Calculated properties

As<sub>4</sub>P<sub>3</sub>I<sub>3</sub> (space group Cm, No. 8)
functional: PBE+D3(BJ)
volume: 25 Å³/atom

Ga<sub>2</sub>InN<sub>3</sub> (100) surface (space group Cmc2<sub>1</sub>, No. 36), 5.0 Å film
functional: PW91
ionization energy: 5.9 eV

Cu<sub>2</sub>NiPt (space group C2/m, No. 12)
functional: PBEsol
density of states within about 0.2 eV of the Fermi level: 0.632 states/eV per atom

BiCoZr (space group F-43m, No. 216)
functional: HSE06
computed smallest direct gap: 2.428 eV

ordered Al<sub>0.5</sub>In<sub>0.5</sub>CuO<sub>2</sub> (11-20) surface (space group P-3m1, No. 164), 6.2 Å film
functional: HSE06
computed band gap: 1.7 eV

kyanite (Al<sub>2</sub>SiO<sub>5</sub>), Pb<sub>Al</sub> (site 3 of 4), 1 in 8
functional: PBEsol+D3
remark: doubtful
net spin moment of the cell: 0.500 μB
largest spin moment on one atom: 0.144 μB

VAlC<sub>2</sub> (10-10) surface (space group P6<sub>3</sub>mc, No. 186), 8.5 Å film
functional: PBEsol
ionization energy: 5.2 eV

21R-carborundum, N<sub>C</sub> (site 6 of 7), 14.3% N
functional: optB86b-vdW
computed widest gap near the Fermi level: 0.885 eV
computed gap between filled and empty levels: 0.000 eV
experiment: undoped SiC (21R, R3m): band gap 2.86 eV (4.2 K, indirect, exciton gap (exciton binding energy not added))

C15 V<sub>2</sub>Ta, Ti<sub>Ta</sub>, 1 in 8
functional: PBEsol
remark: doubtful
density of states within about 0.4 eV of the Fermi level: 1.110 states/eV per atom

TiSc<sub>3</sub>N<sub>4</sub> (space group Pm-3m, No. 221), neutral V<sub>N</sub> (next to 6 Sc), 32-atom cell, from the pure elements
functional: PBE
defect formation energy: 3.7 eV

SnSi<sub>5</sub>C<sub>6</sub> (space group Cm, No. 8), neutral V<sub>Si</sub> (site 1 of 5), 36-atom cell
functional: GFN1-xTB (tight binding)
computed widest gap near the Fermi level: 0.620 eV
computed gap between filled and empty levels: 0.034 eV

KI (space group Pm-3m), (110) surface, 6.1 Å film
functional: PBE
computed smallest direct gap: 3.123 eV
experiment: bulk KI (rocksalt, Fm-3m): band gap 6.2 eV

tantalum digermanide, (0001) thin film, about 9 Å thick, with V for the outermost Ta
functional: PBEsol
net moment: 0.3 μB/atom

Sn<sub>6</sub>AgCuAu<sub>4</sub> (space group P3m1, No. 156)
functional: LAK
remark: doubtful: it includes the strain energy of another functional's geometry
energy of mixing from Au2CuSn3 and Au2AgSn3 in the P-6m2 structure: -1.263 meV/atom

Zr2PdZn (space group P4/mmm), (110) surface, 9.5 Å film
functional: PBE
remark: doubtful: it includes the strain energy of another functional's geometry
surface energy: 1.5 J/m2

InSn (space group C2/m), (010) surface, 4.9 Å film
functional: optB88-vdW
computed band gap: 0.0 eV
experiment: bulk InSn (phase not stated): band gap 0 eV (a metal, no gap)

GaFeMnAs (001) surface (space group P2<sub>1</sub>, No. 4), 9.4 Å film
functional: SevenNet-0 (machine-learned potential)
surface energy: 0.9 J/m2

copper silver sulfide (010) surface (space group Pnma, No. 62), 5.9 Å film
functional: r2SCAN
mean distance to the nearest neighbour: 2.248 Å
distance between the film's outermost nuclei: 4.554 Å
shortest distance between two atoms: 2.134 Å

ScAlN2 (space group P3m1), O substituting for N (next to 1 Al and 3 Sc), 1 in 18
functional: r2SCAN
remark: doubtful: it includes the strain energy of another functional's geometry
substitution energy: -1.6 eV

boron monoarsenide (space group P3m1, No. 156), 2D sheet, 2 layers
functional: PW91
mean electron mass: 0.32 m_e

palladium monoselenide (11-20) surface (space group P6<sub>3</sub>/mmc, No. 194), 3.9 Å film
functional: LDA+SOC
density of states within about 0.2 eV of the Fermi level: 1.009 states/eV per atom

MoAlB (space group C2/c), Pb substituting for Al, 1 in 10
functional: r2SCAN
remark: doubtful: it includes the strain energy of another functional's geometry
substitution energy: 3.6 eV

SiSn (space group F-43m), neutral Si vacancy, 32-atom cell
functional: HSE06
remark: doubtful: the moment doesn't fit the electron count, so bands are partly filled on this k-mesh
computed widest gap near the Fermi level: 0.242 eV
computed gap between filled and empty levels: 0.000 eV
net spin moment of the cell: 0.513 μB
largest spin moment on one atom: 0.058 μB

ScInAlN3 (space group P3m1), neutral Al-on-In antisite, 24-atom cell
functional: LDA
computed widest gap near the Fermi level: 1.466 eV
computed gap between filled and empty levels: 1.466 eV